Relaxed structures from a DFT study of Ti on Hf's site in HfO2 (P21/c)

They can include metastable forms and reference structures, such as a clean host or a free molecule. Learned potentials proposed many of the starting structures, and made any amorphous part.

A periodic cell (Hf23O48Ti, charge -4), relaxed in r2SCAN with forces of up to 0.19 eV/Å left:
72
Lattice="5.9776 -5.1817 -5.2301 5.9776 5.1817 -5.2301 3.3847 0 10.4407" pbc="T T T"
O 8.419 0.81 -6.984
Hf 10.257 -0.214 -6.787
Hf 7.348 -2.847 -6.273
Hf 7.286 2.389 -6.303
O 9.048 -1.74 -6.042
O 10.855 1.243 -5.297
O 6.292 3.91 -5.183
O 11.378 -1.254 -5.115
O 6.261 -1.241 -5.106
O 8.073 -3.426 -4.425
O 8.036 1.751 -4.394
Hf 9.738 -2.386 -4.163
Hf 4.729 -2.434 -4.134
Hf 9.761 2.845 -4.131
Hf 6.877 0.224 -3.701
Hf 11.99 0.219 -3.7
Ti 6.753 -4.892 -3.59
O 8.621 -0.822 -3.428
O 5.312 1.335 -2.738
O 10.424 1.351 -2.718
O 5.06 -3.778 -2.595
O 5.824 -1.295 -2.491
O 10.922 -1.319 -2.493
O 5.839 3.801 -2.518
O 7.602 -4.315 -1.796
O 2.523 0.842 -1.827
O 12.731 0.847 -1.797
O 7.617 0.859 -1.791
Hf 4.235 -0.234 -1.543
Hf 9.348 -0.221 -1.52
Hf 14.5 -0.21 -1.517
Hf 6.422 -2.834 -1.121
Hf 6.435 2.384 -1.1
O 3.081 -1.759 -0.837
O 8.175 -1.739 -0.826
O 8.162 3.452 -0.814
O 4.89 1.249 -0.142
O 9.966 1.26 -0.117
O 5.376 -1.252 0.102
O 10.48 -1.247 0.115
O 7.188 -3.45 0.819
O 7.186 1.735 0.814
O 12.289 1.731 0.805
Hf 8.924 -2.387 1.074
Hf 8.917 2.821 1.072
Hf 6.018 0.22 1.521
Hf 11.123 0.226 1.56
O 7.757 -0.853 1.779
O 12.82 -0.863 1.8
O 2.656 -0.83 1.769
O 7.753 4.328 1.798
O 9.572 -3.872 2.467
O 9.51 1.346 2.507
O 4.47 1.355 2.482
O 10.031 -1.371 2.737
O 4.991 -1.332 2.71
O 10.081 3.844 2.684
O 6.76 0.853 3.422
Hf 3.33 -0.217 3.624
Hf 8.489 -0.233 3.696
Hf 5.59 -2.81 4.147
Hf 5.588 2.376 4.141
O 7.311 -1.732 4.397
O 7.311 3.46 4.393
O 9.097 -3.87 5.04
O 9.116 1.24 5.113
O 4.002 1.257 5.094
O 4.503 -1.25 5.318
O 6.331 1.76 6.027
Hf 8.103 2.886 6.277
Hf 5.179 0.219 6.707
O 6.914 -0.852 6.985

A periodic cell (Hf23O48Ti, charge -4, atomic moments summing to 1.7 μB), relaxed in r2SCAN with forces of up to 0.13 eV/Å left:
72
Lattice="5.9776 -5.1817 -5.2301 5.9776 5.1817 -5.2301 3.3847 0 10.4407" pbc="T T T"
O 8.441 0.84 -7.01
Hf 10.229 -0.194 -6.792
Hf 7.315 -2.845 -6.278
Hf 7.279 2.392 -6.313
O 9.041 -1.716 -6.067
O 10.849 1.247 -5.33
O 6.222 3.88 -5.174
O 6.24 -1.238 -5.103
O 11.354 -1.246 -5.125
O 8.063 -3.392 -4.436
O 8.041 1.742 -4.413
Hf 9.743 -2.371 -4.17
Hf 9.771 2.844 -4.139
Hf 6.879 0.228 -3.707
Hf 11.989 0.226 -3.701
O 8.62 -0.821 -3.437
O 5.188 -3.803 -2.662
O 5.31 1.325 -2.748
O 10.411 1.358 -2.739
O 5.825 -1.325 -2.506
O 10.933 -1.319 -2.515
O 5.755 3.796 -2.485
O 7.61 -4.309 -1.77
O 12.714 0.846 -1.801
O 2.524 0.857 -1.825
O 7.612 0.861 -1.795
Hf 4.23 -0.228 -1.55
Hf 9.362 -0.216 -1.527
Hf 14.473 -0.206 -1.529
Hf 6.453 -2.834 -1.102
Hf 6.446 2.384 -1.094
O 3.068 -1.745 -0.84
O 8.18 -1.732 -0.825
O 8.176 3.442 -0.827
O 4.877 1.254 -0.147
O 9.946 1.262 -0.116
O 5.37 -1.244 0.092
O 10.486 -1.244 0.108
O 7.168 -3.415 0.832
O 7.169 1.762 0.822
O 12.267 1.763 0.81
Hf 8.925 -2.37 1.082
Hf 8.92 2.829 1.074
Hf 6.015 0.226 1.521
Hf 11.094 0.236 1.527
Ti 0.858 0.232 1.558
O 2.663 -0.862 1.791
O 7.761 -0.824 1.771
O 12.834 -0.832 1.763
O 7.759 4.359 1.777
O 9.572 -3.861 2.474
O 4.448 1.361 2.469
O 9.508 1.354 2.512
O 10.059 -1.352 2.725
O 4.989 -1.328 2.703
O 10.072 3.856 2.696
O 6.734 0.844 3.431
Hf 3.342 -0.212 3.641
Hf 8.477 -0.232 3.686
Hf 5.569 -2.806 4.138
Hf 5.571 2.378 4.126
O 7.303 -1.734 4.386
O 7.3 3.453 4.381
O 9.047 -3.872 5.059
O 9.111 1.243 5.109
O 4.001 1.264 5.095
O 4.509 -1.24 5.315
O 6.316 1.766 6.029
Hf 8.069 -2.418 6.29
Hf 8.068 2.863 6.288
Hf 5.156 0.226 6.707
O 6.9 -0.847 6.987

A periodic cell (Hf23O48Ti, charge -4), relaxed in HSE06 with forces of up to 0.13 eV/Å left:
72
Lattice="5.9776 -5.1817 -5.2301 5.9776 5.1817 -5.2301 3.3847 0 10.4407" pbc="T T T"
O 8.433 0.829 -6.999
Hf 10.236 -0.201 -6.789
Hf 7.334 -2.846 -6.283
Hf 7.287 2.393 -6.304
O 9.045 -1.719 -6.061
O 10.857 1.233 -5.318
O 6.237 3.911 -5.154
O 11.354 -1.257 -5.124
O 6.253 -1.245 -5.101
O 8.081 -3.42 -4.443
O 8.045 1.749 -4.402
Hf 9.751 -2.381 -4.16
Hf 9.778 2.846 -4.127
Hf 6.887 0.224 -3.703
Hf 11.992 0.217 -3.701
Ti 6.834 -4.921 -3.619
O 8.625 -0.83 -3.43
O 5.318 1.324 -2.741
O 10.431 1.349 -2.736
O 5.153 -3.797 -2.643
O 5.83 -1.325 -2.506
O 10.938 -1.321 -2.51
O 5.767 3.8 -2.487
O 7.594 -4.329 -1.776
O 2.526 0.849 -1.824
O 12.718 0.84 -1.791
O 7.618 0.856 -1.794
Hf 4.238 -0.231 -1.546
Hf 9.367 -0.224 -1.517
Hf 14.475 -0.213 -1.517
Hf 6.45 -2.836 -1.099
Hf 6.452 2.378 -1.089
O 3.079 -1.754 -0.837
O 8.181 -1.742 -0.825
O 8.174 3.436 -0.818
O 4.886 1.248 -0.144
O 9.96 1.261 -0.112
O 5.373 -1.25 0.09
O 10.485 -1.246 0.111
O 7.166 -3.422 0.834
O 7.179 1.749 0.818
O 12.28 1.758 0.815
Hf 8.931 -2.38 1.087
Hf 8.918 2.816 1.087
Hf 6.02 0.22 1.526
Hf 11.099 0.235 1.53
O 2.673 -0.847 1.791
O 7.769 -0.832 1.775
O 12.833 -0.84 1.77
O 7.762 4.35 1.789
O 9.575 -3.872 2.487
O 9.513 1.348 2.52
O 4.456 1.358 2.474
O 10.059 -1.363 2.73
O 5.021 -1.333 2.697
O 10.071 3.855 2.71
O 6.756 0.846 3.426
Hf 3.36 -0.227 3.644
Hf 8.485 -0.234 3.686
Hf 5.575 -2.803 4.141
Hf 5.566 2.361 4.138
O 7.308 -1.732 4.397
O 7.307 3.448 4.391
O 9.091 -3.889 5.074
O 9.123 1.247 5.119
O 3.971 1.261 5.116
O 4.485 -1.255 5.332
O 6.319 1.762 6.034
Hf 8.086 -2.418 6.295
Hf 8.069 2.86 6.285
Hf 5.159 0.219 6.7
O 6.909 -0.853 6.99

A periodic cell (Hf23O48Ti, charge -4, net moment 2 μB), relaxed in HSE06 with forces of up to 0.18 eV/Å left:
72
Lattice="5.9776 -5.1817 -5.2301 5.9776 5.1817 -5.2301 3.3847 0 10.4407" pbc="T T T"
O 8.44 0.84 -7.013
Hf 10.225 -0.192 -6.798
Hf 7.319 -2.84 -6.283
Hf 7.279 2.392 -6.318
O 9.041 -1.714 -6.071
O 10.856 1.243 -5.332
O 6.205 3.878 -5.182
O 6.241 -1.242 -5.104
O 11.355 -1.245 -5.132
O 8.07 -3.387 -4.446
O 8.043 1.743 -4.418
Hf 9.745 -2.367 -4.173
Hf 9.777 2.839 -4.139
Hf 6.877 0.225 -3.707
Hf 11.986 0.224 -3.702
O 8.622 -0.821 -3.437
O 5.19 -3.794 -2.657
O 5.309 1.323 -2.747
O 10.412 1.358 -2.738
O 5.828 -1.325 -2.509
O 10.937 -1.319 -2.522
O 5.743 3.787 -2.486
O 7.62 -4.3 -1.757
O 12.717 0.848 -1.806
O 2.524 0.854 -1.824
O 7.612 0.866 -1.8
Hf 4.236 -0.229 -1.551
Hf 9.365 -0.217 -1.527
Hf 14.469 -0.203 -1.532
Hf 6.453 -2.829 -1.1
Hf 6.442 2.382 -1.091
O 3.069 -1.745 -0.839
O 8.174 -1.726 -0.818
O 8.175 3.441 -0.828
O 4.875 1.253 -0.142
O 9.942 1.266 -0.116
O 5.363 -1.24 0.096
O 10.483 -1.247 0.108
O 7.166 -3.413 0.835
O 7.169 1.759 0.823
O 12.274 1.763 0.805
Hf 8.922 -2.37 1.085
Hf 8.922 2.824 1.077
Hf 6.017 0.223 1.524
Hf 11.083 0.244 1.528
Ti 0.857 0.224 1.564
O 2.675 -0.871 1.8
O 7.761 -0.823 1.774
O 12.835 -0.83 1.755
O 7.759 4.36 1.775
O 9.581 -3.865 2.469
O 4.452 1.36 2.469
O 9.493 1.357 2.524
O 10.062 -1.354 2.72
O 4.991 -1.329 2.705
O 10.066 3.862 2.697
O 6.732 0.845 3.433
Hf 3.342 -0.211 3.644
Hf 8.482 -0.232 3.686
Hf 5.57 -2.806 4.14
Hf 5.569 2.382 4.123
O 7.301 -1.731 4.389
O 7.293 3.458 4.38
O 9.057 -3.873 5.052
O 9.113 1.245 5.115
O 4.008 1.266 5.1
O 4.505 -1.241 5.316
O 6.315 1.76 6.027
Hf 8.069 -2.42 6.29
Hf 8.06 2.859 6.288
Hf 5.16 0.22 6.707
O 6.9 -0.851 6.992

A periodic cell (Hf23O48Ti, charge -4), relaxed in DD-RSH-CAM with forces of up to 0.13 eV/Å left:
72
Lattice="5.9776 -5.1817 -5.2301 5.9776 5.1817 -5.2301 3.3847 0 10.4407" pbc="T T T"
O 8.446 0.845 -7.02
Hf 10.237 -0.192 -6.798
Hf 7.331 -2.844 -6.274
Hf 7.289 2.394 -6.305
O 9.036 -1.701 -6.053
O 10.871 1.235 -5.323
O 6.209 3.884 -5.166
O 11.347 -1.257 -5.122
O 6.237 -1.245 -5.093
O 8.089 -3.411 -4.455
O 8.055 1.733 -4.42
Hf 9.748 -2.377 -4.167
Hf 9.779 2.835 -4.128
Hf 6.889 0.22 -3.701
Hf 11.996 0.212 -3.701
O 8.619 -0.839 -3.415
O 5.185 -3.797 -2.653
O 5.325 1.319 -2.747
O 10.441 1.349 -2.74
O 5.821 -1.32 -2.499
O 10.931 -1.315 -2.51
O 5.75 3.793 -2.482
O 7.605 -4.316 -1.778
O 2.535 0.862 -1.835
O 7.625 0.871 -1.809
O 12.729 0.856 -1.812
Hf 4.237 -0.227 -1.545
Hf 9.365 -0.218 -1.514
Hf 14.471 -0.207 -1.516
Hf 6.457 -2.835 -1.101
Hf 6.451 2.383 -1.09
O 3.069 -1.739 -0.821
O 8.173 -1.729 -0.806
O 8.172 3.444 -0.806
O 4.892 1.25 -0.146
O 9.967 1.265 -0.114
O 5.361 -1.252 0.098
O 10.473 -1.252 0.117
O 7.173 -3.432 0.821
O 7.182 1.733 0.805
O 12.286 1.751 0.798
Hf 8.924 -2.382 1.091
Hf 8.916 2.81 1.085
Hf 6.019 0.215 1.53
Hf 11.101 0.235 1.527
Ti 0.876 0.23 1.591
O 2.675 -0.877 1.817
O 7.759 -0.842 1.793
O 12.834 -0.848 1.775
O 7.757 4.339 1.804
O 9.588 -3.875 2.478
O 9.516 1.343 2.522
O 4.463 1.357 2.472
O 10.052 -1.362 2.732
O 5.003 -1.331 2.71
O 10.058 3.857 2.713
O 6.753 0.854 3.419
Hf 3.349 -0.222 3.652
Hf 8.484 -0.231 3.687
Hf 5.581 -2.8 4.14
Hf 5.573 2.375 4.13
O 7.305 -1.718 4.415
O 7.292 3.466 4.406
O 9.084 -3.88 5.064
O 9.132 1.246 5.114
O 4 1.266 5.111
O 4.483 -1.253 5.335
O 6.326 1.749 6.021
Hf 8.076 -2.424 6.298
Hf 8.066 2.855 6.287
Hf 5.163 0.213 6.707
O 6.898 -0.866 7.011

A periodic cell (Hf23O48Ti, charge -4, net moment 2 μB), relaxed in DD-RSH-CAM with forces of up to 0.13 eV/Å left:
72
Lattice="5.9776 -5.1817 -5.2301 5.9776 5.1817 -5.2301 3.3847 0 10.4407" pbc="T T T"
O 8.438 0.788 -6.955
Hf 10.229 -0.207 -6.802
Hf 7.344 -2.829 -6.302
O 9.062 -1.724 -6.048
O 10.895 1.239 -5.336
O 6.166 3.876 -5.189
O 11.359 -1.267 -5.102
O 6.247 -1.25 -5.101
O 8.094 -3.422 -4.476
O 8.072 1.701 -4.458
Hf 9.735 -2.384 -4.171
Hf 9.747 2.809 -4.158
Hf 6.886 0.245 -3.722
Hf 12.025 0.211 -3.716
O 8.602 -0.866 -3.408
O 5.227 -3.802 -2.658
O 5.33 1.313 -2.728
O 10.434 1.328 -2.743
O 5.826 -1.32 -2.493
O 10.901 -1.324 -2.488
O 5.758 3.778 -2.463
O 12.745 0.902 -1.875
O 7.663 -4.261 -1.777
O 2.55 0.872 -1.845
O 7.652 0.906 -1.839
Hf 4.247 -0.231 -1.546
Hf 9.353 -0.212 -1.525
Hf 14.455 -0.208 -1.508
Hf 6.454 -2.834 -1.11
Hf 6.473 2.383 -1.064
O 3.066 -1.733 -0.837
O 8.141 -1.675 -0.79
O 8.181 3.472 -0.772
O 4.906 1.249 -0.129
O 9.99 1.277 -0.146
O 5.35 -1.25 0.11
O 10.436 -1.232 0.105
O 12.443 1.626 0.67
O 7.208 -3.454 0.793
O 7.217 1.675 0.795
Hf 8.931 -2.346 1.092
Hf 9.022 2.772 1.132
Ti 0.876 0.201 1.538
Hf 6.024 0.215 1.54
Hf 11.085 0.382 1.617
O 2.665 -0.92 1.838
O 7.71 -0.899 1.831
O 12.849 -0.829 1.8
O 7.733 4.298 1.829
O 9.599 -3.829 2.458
O 4.452 1.349 2.475
O 9.274 1.29 2.604
O 4.963 -1.347 2.719
O 10.025 -1.342 2.732
O 10.015 3.98 2.717
O 6.69 0.838 3.448
Hf 3.329 -0.225 3.656
Hf 8.484 -0.219 3.725
Hf 10.66 2.398 4.017
Hf 5.606 -2.8 4.141
Hf 5.574 2.384 4.152
O 7.289 -1.712 4.427
O 7.239 3.496 4.434
O 9.118 -3.858 5.024
O 9.113 1.248 5.146
O 4.026 1.268 5.102
O 4.54 -1.234 5.307
O 6.329 1.744 6.028
Hf 8.086 -2.437 6.286
Hf 8.065 2.867 6.31
Hf 5.174 0.213 6.724
O 6.896 -0.886 7.01

A periodic cell (Hf23O48Ti, charge -4, net moment 2 μB), relaxed in DD-RSH-CAM with forces of up to 0.15 eV/Å left:
72
Lattice="5.9776 -5.1817 -5.2301 5.9776 5.1817 -5.2301 3.3847 0 10.4407" pbc="T T T"
O 8.441 0.847 -7.012
Hf 10.227 -0.206 -6.801
Hf 7.341 -2.824 -6.281
Hf 7.28 2.404 -6.346
O 9.034 -1.686 -6.038
O 10.874 1.242 -5.338
O 6.173 3.875 -5.195
O 11.359 -1.261 -5.148
O 6.226 -1.245 -5.099
O 8.088 -3.407 -4.463
O 8.05 1.725 -4.454
Hf 9.75 -2.381 -4.138
Hf 9.753 2.82 -4.138
Hf 6.878 0.237 -3.701
Hf 12.007 0.21 -3.732
O 8.623 -0.824 -3.446
O 5.213 -3.801 -2.667
O 5.302 1.317 -2.743
O 10.437 1.35 -2.747
O 11.065 -1.273 -2.578
O 5.815 -1.315 -2.496
O 5.736 3.782 -2.495
O 12.758 0.908 -1.872
O 7.647 -4.257 -1.778
O 2.541 0.881 -1.844
O 7.625 0.882 -1.843
Hf 9.372 -0.292 -1.572
Hf 4.234 -0.224 -1.541
Hf 14.459 -0.21 -1.534
Hf 6.451 -2.821 -1.096
Hf 6.458 2.373 -1.098
O 3.05 -1.723 -0.823
O 8.175 3.464 -0.804
O 8.057 -1.634 -0.721
O 4.903 1.257 -0.141
O 9.994 1.26 -0.14
O 5.32 -1.248 0.118
O 10.453 -1.24 0.127
O 12.389 1.666 0.706
O 7.195 -3.438 0.802
O 7.213 1.7 0.78
Hf 8.906 -2.354 1.082
Hf 8.974 2.786 1.083
Ti 0.863 0.211 1.542
Hf 6.029 0.222 1.526
Hf 11.081 0.31 1.563
O 2.657 -0.906 1.834
O 7.716 -0.884 1.848
O 12.821 -0.845 1.797
O 7.78 4.329 1.788
O 9.6 -3.842 2.459
O 4.472 1.306 2.459
O 9.374 1.315 2.575
O 4.962 -1.338 2.726
O 10.012 -1.335 2.739
O 10.05 3.907 2.706
O 6.713 0.872 3.42
Hf 3.319 -0.207 3.651
Hf 8.46 -0.207 3.72
Hf 5.595 -2.814 4.124
Hf 5.511 2.419 4.114
O 7.275 -1.699 4.433
O 7.234 3.521 4.424
O 9.099 -3.864 5.025
O 3.997 1.266 5.105
O 9.12 1.251 5.131
O 4.516 -1.242 5.312
O 6.321 1.73 6.005
Hf 8.076 -2.432 6.29
Hf 8.037 2.866 6.285
Hf 5.166 0.226 6.717
O 6.877 -0.894 7.024

A periodic cell (Hf23O48Ti, charge -4, net moment 2 μB), relaxed in HSE06 with forces of up to 0.18 eV/Å left:
72
Lattice="5.9776 -5.1817 -5.2301 5.9776 5.1817 -5.2301 3.3847 0 10.4407" pbc="T T T"
O 8.432 0.78 -6.942
Hf 10.233 -0.213 -6.801
Hf 7.337 -2.838 -6.299
O 9.065 -1.736 -6.057
O 10.886 1.237 -5.334
O 6.186 3.882 -5.187
O 11.368 -1.264 -5.108
O 6.262 -1.248 -5.103
O 8.087 -3.419 -4.46
O 8.063 1.713 -4.448
Hf 9.739 -2.384 -4.166
Hf 9.751 2.814 -4.159
Hf 6.881 0.246 -3.72
Hf 12.022 0.211 -3.713
O 8.61 -0.854 -3.42
O 5.214 -3.802 -2.652
O 5.32 1.321 -2.727
O 10.423 1.333 -2.743
O 5.836 -1.32 -2.497
O 10.912 -1.324 -2.495
O 5.777 3.782 -2.469
O 12.742 0.893 -1.865
O 7.65 -4.274 -1.776
O 2.546 0.862 -1.835
O 7.648 0.897 -1.828
Hf 4.254 -0.232 -1.545
Hf 9.361 -0.216 -1.525
Hf 14.459 -0.21 -1.509
Hf 6.451 -2.831 -1.112
Hf 6.468 2.376 -1.063
O 3.071 -1.741 -0.85
O 8.146 -1.682 -0.8
O 8.187 3.463 -0.787
O 4.896 1.248 -0.126
O 9.979 1.275 -0.14
O 5.359 -1.25 0.108
O 10.447 -1.227 0.108
O 12.438 1.635 0.685
O 7.203 -3.452 0.797
O 7.215 1.686 0.808
Hf 8.933 -2.345 1.09
Hf 9.025 2.778 1.128
Ti 0.865 0.214 1.544
Hf 6.019 0.22 1.536
Hf 11.082 0.382 1.619
O 2.659 -0.903 1.821
O 7.712 -0.893 1.822
O 12.849 -0.824 1.794
O 7.742 4.303 1.815
O 9.591 -3.831 2.459
O 4.443 1.346 2.481
O 9.265 1.291 2.603
O 4.966 -1.349 2.716
O 10.033 -1.347 2.731
O 10.026 3.976 2.714
O 6.687 0.831 3.46
Hf 3.332 -0.225 3.657
Hf 8.487 -0.23 3.734
Hf 10.658 2.397 4.014
Hf 5.6 -2.809 4.139
Hf 5.568 2.388 4.147
O 7.29 -1.724 4.418
O 7.245 3.49 4.425
O 9.109 -3.864 5.03
O 4.017 1.266 5.102
O 9.104 1.252 5.146
O 4.552 -1.235 5.303
O 6.325 1.754 6.038
Hf 8.096 -2.433 6.286
Hf 8.069 2.878 6.311
Hf 5.171 0.217 6.721
O 6.9 -0.879 7
